With HSE06@PBE, we obtain for argutite (GeO2) a calculated minimum direct band gap of 3.315 eV. Experiment gives GeO2 (P42/mnm) a band gap of 4.6 eV (rutile, single crystal, spectroscopic ellipsometry).

Calculations on As substituting for Si (next to 2 Co and 2 Ni) in CoNi2Si6 (Immm) (1 in 24) with DFT-PBE yield an average DOS within approximately ±0.4 eV of the Fermi level of 0.200 states/eV per atom.

With HSE06@PBE, we obtain for the (11-20) surface of wurtzite AlN (P63mc) (9.4 Å film) a calculated band-gap energy of 4.30 eV. When bulk AlN (hexagonal, P63mc) is measured, the band gap is 6.28 eV (0 K).

Calculations on the (100) surface of CoNiCu (I4mm) (6.2 Å film) with DFT-r2SCAN (remark: doubtful: it includes the strain energy of another functional's geometry) yield an E_surf of 2.31 J m⁻².

With WC, we obtain for Ca6N2SbAs (No. 225) a cell volume per atom of 21.6 Å^3/atom.

Calculations on a (001) slab of KSbS2 (No. 15) (5.8 Å thick) with DFT (LDA) yield an electron affinity χ of 3.94 eV.

With DFT-PBEsol, we obtain for the (11-20) surface of CdZnSe2 (P3m1) (4.1 Å film) an electron affinity χ of 3.59 eV.

Calculations on high quartz (SiO2) with DFT-PBE yield a ΔEf of -2.68 eV per atom. In the lab, SiO2 (low quartz (α-quartz), P3121) shows a formation enthalpy of -910.9 kJ/mol (298 K).